Computed values

| Crystal | Symmetry | System | expt. | Method | Remark | Calculated band gap Eg [eV] |
|---|---|---|---|---|---|---|
| MgZnNF | P-6m2 | -3% biaxial strain in the (0001) plane | - | PBEsol | - | 0.00 |
| rhombohedral graphite (C) | - | started as R-3m (form 2) | C (diamond): band gap 5.47 eV (near room temperature) | PW91 | - | 0.00 |
| InScO3 | Pm-3m | - | - | PBE | - | 0.00 |
| Ga2O3 | R-3 | on the lattice of Al2O3 | unstrained Ga2O3 (monoclinic beta, C2/m): band gap 4.56 eV (ceramic, UV-vis absorption) | PBE0@PBE | - | 6.21 |
| tetragonal PbTiO3 | - | +3% uniaxial strain along [110] | - | PBE | - | 1.54 |
| Mn2PCl | P4mm | on the lattice of Mn2AsCl | - | vdW-DF-cx | doubtful: it relaxed to a cell whose proportions differ from the given one's by over 8% | 0.02 |
| wurtzite MgTe | - | -1% biaxial strain in the (11-20) plane | unstrained MgTe (β, wurtzite, P63mc): band gap 3.49 eV (direct) | HSE03 | - | 3.08 |
| ErZnPb | F-43m | +3% biaxial strain in the (001) plane | - | LAK | not the ground state | 0.00 |
| ordered Ga0.25Al0.75N | P3m1 | - | Ga0.25Al0.75N (alloy, wurtzite, P63mc): band gap 5.25 eV (film, 300 K, deep-UV photoluminescence) | PW91 | - | 3.23 |
| HgNb2 | P63/mmc | on the lattice of MgNb2 | - | PW91 | - | 0.00 |
| BaPd2Ge2 | I4/mmm | at 8 GPa | - | WC | - | 0.00 |
| AlSb | F-43m | +1.5% biaxial strain in the (001) plane | unstrained AlSb (F-43m): band gap 1.6 eV | PBE | - | 1.00 |